Computed values

Compound; Space group; Functional; Energy of formation [eV per atom]; experimental value
KSb; P2₁/c; DFT (PBE); -0.44; formation enthalpy = -83 kJ/mol (298 K, thermochemical tables)